Within DFT-PBE, the neutral sulfur vacancy (2-fold site) in NaS2 in I-42d (24 atoms/cell) is found to have a mean outward shift of the defect site's first shell of neighbours of -0.932 Å and a largest shift of a host atom of 1.531 Å.

Within DFT-PBEsol, a substitutional gallium impurity at the nickel site in rutile-type NiF2 (site fraction 1/8) is found to have a lattice constant a of 4.658 Å, a lattice constant c of 3.061 Å and a change in volume per atom of 1.955 %.

a (010)-oriented m-ZrO2 surface (10.4 Å thick) was studied in optB86b-vdW, where its electron affinity equals 2.00 eV. In experiments on ZrO2 (phase not stated), the electron affinity is 2.4 eV.

Within DFT-PBE, Pb substituting for Ti in a sheet of TiCl3 (1 in 8) is found to have a calculated widest gap near the Fermi level of 1.668 eV and a calculated gap between filled and empty levels of 0.000 eV.

A substitutional arsenic impurity at the selenium site in Zn2Mg2S3Se in P3m1 (site fraction 1/4) was studied in DFT-r2SCAN (remark: doubtful: the moment doesn't fit the electron count, so bands are partly filled on this k-mesh), where its net spin moment of the cell equals 0.556 μB and its largest spin moment on one atom equals 0.132 μB.

Ta2NiBa3O9 in P-3m1 was studied in DFT-PBEsol, where its largest spin moment on one atom equals 1.577 μB.

Within PBE+D3(BJ), a (010)-oriented MgSnO2 surface in P21/m (5.3 Å thick) is found to have an ionization potential of 4.44 eV.

a (110)-oriented zinc-blende CuI surface (6.3 Å thick) was studied in DFT-PBEsol, where its calculated band gap equals 0.84 eV. In the lab, bulk CuI (F-43m) shows a band gap of 3.1 eV (approximate value).

WCaPb2O6 in I4/m was studied in vdW-DF2, where its volume equals 15.4 Å³/atom.

Within DFT (LDA), a (100)-oriented Sc5YN6 surface in C2/m (9.6 Å thick) is found to have an ionization potential of 3.63 eV.

The (010) surface of Ge2STe in Cm (13.9 Å film) was studied in HSE03 (remark: doubtful: the k-points may have missed a band edge, or a crossing of bands), where its ionization potential equals 4.93 eV.

a (11-20)-oriented WC-type TaAs surface (8.4 Å thick) was studied in DFT-PBE (remark: doubtful), where its density of states within about 0.2 eV of the Fermi level equals 0.349 states/eV per atom.

Sn2Hf4SiGeO16 in Pmmm was studied in MACE-MPA-0 (machine-learned potential), where its formation energy equals -2.80 eV/atom.

Within revPBE+D3(BJ), a (11-20)-oriented AlBAs2 surface in R3m (9.3 Å thick) is found to have an electron affinity of 4.39 eV.

Within PET-OMAD-S+D3(BJ) (machine-learned potential), Bi2Te3 in R-3m is found to have a volume of 31.6 Å³/atom. In the lab, it shows a volume of 33.95 Å³/atom (diffraction).

A 2D slab of BiSbSTe2 in R3m (1L) was studied in DFT-HSE06 (remark: doubtful: the step to a band edge, which was taken from another method's bands, may not hold here), where its calculated smallest direct gap equals 1.756 eV.